monoclinic Y₂(CN₂)₃ (No. 12), Mnᵢ
functional: DFT-r2SCAN
volume change on inserting one Mn atom: 5.4 Å3
total magnetic moment of the cell with one extra Mn atom relative to the pristine cell: 3.69 Bohr magnetons

orthorhombic Al₂Mo₃O₁₂ (No. 60)
functional: DFT-r2SCAN
cell volume per atom: 15.2 Å³/atom

trigonal TiCu₃Al₂ (No. 164)
functional: DFT-r2SCAN
bulk modulus B0: 137 GPa

cubic Ti₆Ga₂O(100) slab (No. 225)
functional: DFT-r2SCAN
remark: may be polar
surface formation energy: 1.94 J/m²

orthorhombic NH₄PbI₃ (No. 62)
functional: DFT-HSE06
theoretical smallest direct gap: 3.18 eV

AsSe2 (C2), (001) surface
functional: r²SCAN+rVV10
surface formation energy: 0.17 J/m²

orthorhombic MoAl₂(131) slab (No. 63)
functional: DFT-r2SCAN
surface formation energy: 2.06 J/m²

orthorhombic ScNiRu(101) slab (No. 74)
functional: RPBE
RPBE adsorption energy of H: -0.74 eV

tetragonal TaNbSe (No. 129)
functional: DFT-r2SCAN
r2SCAN resistivity of a square wire of width 8 nm at 300 K: 96.5 uOhm cm

orthorhombic YHgCd₂(010) slab (No. 63)
functional: RPBE
RPBE adsorption energy of H: 0.17 eV

rhombohedral Ba₁₆Zr₃Ti₁₂WO₄₈ (No. 160)
functional: r²SCANh
remark: the magnetic order is undecided
net magnetization: 0.03 Bohr magnetons per atom

ScInSe2 (R-3m), (0001) surface
functional: r²SCAN+rVV10
surface formation energy: 0.24 J/m²

monoclinic BiInTe (No. 12)
functional: r²SCAN+rVV10
enthalpy of formation: -0.28 eV per atom

ScTi2N (Cmmm)
functional: DFT-PBEsol
cell volume per atom: 14.7 Å³/atom

tetragonal La₆Ge₃N₂ (No. 139)
functional: DFT-r2SCAN
cell volume per atom: 27.3 Å³/atom

orthorhombic Mo₂O₅ (No. 59)
functional: r²SCAN+U
enthalpy of formation: -1.92 eV per atom

tetragonal SiS2 (I-42d)
functional: B3LYP
net magnetization: 0.00 Bohr magnetons per atom

tetragonal NdAsO₄ (No. 141)
functional: r²SCAN+rVV10
enthalpy of formation: -2.61 eV per atom

monoclinic Ni₃RhSi₄ (No. 6)
functional: DFT-r2SCAN
density: 6.52 g cm⁻³
decomposition energy ΔEd (compound minus competing phases): 3 meV/atom
cohesive energy per atom: 5.31 eV per atom
N(EF): 0.24 per eV per atom

orthorhombic VPO₄ (No. 63)
functional: r²SCAN+U+rVV10
largest local moment: 1.52 Bohr magnetons
spontaneous magnetization: 0.00 T
energy gain of the FM state over the most stable alternative spin configuration: -25 meV per magnetic atom
experimental value: ordered moment 0.8 μB (for V, 2 K, neutron powder diffraction)

orthorhombic Sc₂ZrN₃ (No. 71)
functional: DFT-r2SCAN
orientationally averaged coefficient of linear thermal expansion αL at 300 K from fully quasiharmonic r²SCAN calculations: 7.1 ppm/K
fraction of the positive contribution to thermal expansion canceled by modes with negative Grüneisen parameters at 300 K (r2SCAN): 0.00 %

orthorhombic BaYCuSe₃(130) slab (No. 63)
functional: RPBE
remark: on (130), C next to Cu, O to Ba and Se
activation barrier Ea for CO₂(ads) dissociation calculated with the RPBE functional: 2.76 eV
final-state energy EFS for CO₂ dissociation (adjacent fragments, RPBE): 2.23 eV
RPBE energy of the CO₂ dissociation transition state relative to the gas-phase molecule and clean surface: 2.60 eV

orthorhombic Ca₃Al₂Si₂ (No. 71)
functional: DFT-r2SCAN
bulk modulus B0: 53 GPa

orthorhombic Sc₃As₂ (No. 62)
functional: DFT-r2SCAN
surface energy γ of the lowest-energy face in its most stable termination: 1.10 J/m²
electron work function for the energetically most favorable surface orientation and termination: 3.07 eV